Within DFT-PBEsol, LiSH (Ama2) is found to have a frequency of the highest optical mode at Γ in the computed cell of 2561 cm⁻¹.
Within DFT-PBEsol, NaScSTe (Cc) (remark: doubtful: it relaxed to a cell whose proportions differ from the given one's by over 8%) is found to have a formation energy of -1.37 eV/atom.
NaCsTe (F-43m) was studied in WC, where its calculated direct band gap equals 1.895 eV.
Within DFT-PBEsol, MoPt2Zn (P4/mmm) (remark: without LO-TO splitting) is found to have an ω_max(Γ) of 234 cm⁻¹.
Within DFT-r2SCAN, Sr2GeO4 (Ama2) (-2% biaxial strain in the (010) plane) is found to have an energy relative to the unstrained structure of 3.966 meV per atom and an average in-plane normal stress (+ tensile, − compressive) of -2.042 GPa.
La2ZnIn3 (Cm) was studied in DFT-PBEsol, where its electron-phonon resistivity at 300 K equals 141.8 μΩ-cm.
In5P2As2Sb (R3m) was studied in HISS, where its calculated band gap equals 0.31 eV.
InPO4 (I4_1/amd) was studied in DFT-r2SCAN, where its atomic volume equals 11.0 Å3/atom. In the lab, InPO4 (Cmcm) shows a volume of 11.75 Å³/atom (diffraction).
NaAuBaTeSe (P2) (-1.6% uniaxial strain along [010]) was studied in DFT-r2SCAN, where its static dielectric constant equals 11.1.
AuAsO4 (C2/c) (on the lattice of AuPO4) was studied in PBEsol+D3(BJ), where its calculated band gap equals 1.95 eV.
Ti3B2 (P4/mbm) was studied in r²SCAN+SOC, where its formation energy equals -0.63 eV/atom.
Within DFT (LDA), In4BAs2PSb2 (Cm) (-0.8% biaxial strain in the (001) plane) is found to have an atomic volume of 25.6 Å3/atom.
BaHfAs2O8 (P-3) was studied in MS0, where its electron effective mass m* equals 0.50 m0.
Within DFT-HSE06, BaCa3Te4 (Pm-3m) (on the lattice of BaSr3Te4) is found to have a calculated band gap of 2.56 eV.
tetragonal YC2 (I4/mmm) (+2% biaxial strain in the (001) plane) was studied in DFT-r2SCAN, where its density of electronic states g(E) within roughly 0.2 eV on either side of the Fermi level equals 0.250 states/eV per atom, its mean carrier speed at the Fermi energy equals 9.480 10⁵ m/s, its energy relative to the unstrained structure equals 8.640 meV per atom and its average in-plane normal stress (+ tensile, − compressive) equals 4.730 GPa.
CsK2F3 (P-3m1) was studied in WC, where its formation energy equals -2.87 eV/atom.
Hf2ReS3Te3 (P3m1) was studied in vdW-DF3-opt2, where its formation energy equals -0.82 eV/atom.
Ta2CrRuN2 (P4mm) was studied in r²SCAN+rVV10, where its atomic volume equals 11.4 Å3/atom.
Within DFT-r2SCAN, SrCdSn2P4 (I-4) is found to have an electron effective mass m* of 0.10 m0.
Within DFT-r2SCAN, Hf2Ta2C3N (Pmmm) is found to have an atomic volume of 11.6 Å3/atom.
CaScS2 (P6_3/mmc) was studied in LDA+SOC, where its density of electronic states g(E) within roughly 0.2 eV on either side of the Fermi level equals 0.441 states/eV per atom.
Within DFT-r2SCAN, BaSrMg4 (F-43m) is found to have an electron-phonon resistivity at 300 K of 37.7 μΩ-cm.
Within DFT-HSE06, Sr2InTaO6 (Fm-3m) is found to have a ρ of 6.916 g/cm^3, an avg. NN distance rNN of 2.166 Å, a cell length a of 8.166 Å and an average distance from the In site to its 6 nearest neighbors of 2.116 Å. Measurements on it find a = 8.212 Å (diffraction).
Within DFT-PBEsol, InGaSb2 (Pmm2) is found to have a lowest Γ-point phonon frequency excluding acoustic modes (imaginary reported as negative) of 32.89 cm⁻¹.